formula  space group  case  theory  remark  ω_max(Γ) [cm⁻¹]  experimental value
Ga2SeS  P-6m2, no. 187  -  PET-OMat-S+D3(BJ) (machine-learned potential)  without LO-TO splitting  337  GaSe0.5S0.5 (alloy, layered hexagonal, P63/mmc): highest zone-centre phonon 340 cm⁻¹ (Raman spectroscopy)
TaNbSb2  Imm2, no. 44  -  GGA-PBE  without LO-TO splitting  225  -
In3GaSe4  Cm  +3.6% uniaxial strain along [010]  PET-OMat-S+D3(BJ) (machine-learned potential)  without LO-TO splitting  246  -
trigonal Mg3Sb2  -  in the unit cell of Mg3Bi2  GGA-PBEsol  without LO-TO splitting  230  -
marcasite-type RuAs2  Pnnm, no. 58  +1.5% uniaxial deformation along [010]  WC  without LO-TO splitting  292  -
TiMo3  Pm-3n, no. 223  -  MACE-MPA-0 (machine-learned potential)  without LO-TO splitting  205  -
WMoS4  -  nanosheet, +3.2% uniaxial strain along the shortest lattice vector  PET-OMat-S+D3(BJ) (machine-learned potential)  without LO-TO splitting  449  -
Hf2Ti5IrSi8  Pm, no. 6  -  GGA-PBEsol  without LO-TO splitting  454  -
Pt2Ni2GeSi3  Pm  -  PET-OMat-S (machine-learned potential)  without LO-TO splitting  381  -
HfTiMoN3  P3m1  -  PET-OMAD-S (machine-learned potential)  without LO-TO splitting  586  -
Al2PAs  P3m1  -  MACE-MPA-0 (machine-learned potential)  without LO-TO splitting  381  -
wurtzite InP  P63mc, no. 186  -  GGA-PBE  without LO-TO splitting  314  InP (zinc blende, F-43m): highest zone-centre phonon 302 cm⁻¹ (confocal micro-Raman)
CdCr2S4 thiospinel  -  -  GGA-PBEsol  without LO-TO splitting  382  highest zone-centre phonon 396 cm⁻¹ (cubic spinel, single crystal, Raman scattering)
Cu3N  Pm-3m, no. 221  -1.2% uniaxial deformation along [001]  GGA-PBEsol  without LO-TO splitting  727  Cu3N (cubic anti-ReO3, Pm-3m): highest zone-centre phonon 629.1 cm⁻¹ (film, FTIR reflectivity and transmissivity)
HfZrTi2N4  Pmm2, no. 25  -  MACE-MPA-0 (machine-learned potential)  without LO-TO splitting  599  -
CuPt-ordered GaAlAs2  -  -  PBEsol+D3  without LO-TO splitting  367  -
SnSi3  Fmm2, no. 42  under biaxial strain of +1.5% in the (010) plane  GGA-PBEsol  without LO-TO splitting  466  -
CaTiO2Te  P3m1  -  GGA-PBE  without LO-TO splitting  549  -
PdNiGeSi  P4mm, no. 99  -  GGA-PBEsol  without LO-TO splitting  370  -
D019 Ti3Ga  -  under biaxial strain of +0.75% in the (0001) plane  GGA-PBEsol  without LO-TO splitting  283  -
SiGe  Ama2, no. 40  applied [001]–[010] shear of +3%  GFN1-xTB (tight binding)  without LO-TO splitting  429  Si0.5Ge0.5 (diamond-type random alloy, Fd-3m): highest zone-centre phonon 490 cm⁻¹ (film, 300 K, Raman scattering)
wurtzite InAs  P63mc, no. 186  -  LDA  without LO-TO splitting  220  InAs (P63mc): highest zone-centre phonon 217.2 cm⁻¹ (nanostructure, 78 K, Raman scattering)
Th3Al2  P4/mbm, no. 127  under biaxial strain of +3% in the (001) plane  GGA-PBEsol  without LO-TO splitting  295  -
Sc2PCl3  P4/mmm, no. 123  -  PW91  without LO-TO splitting  269  -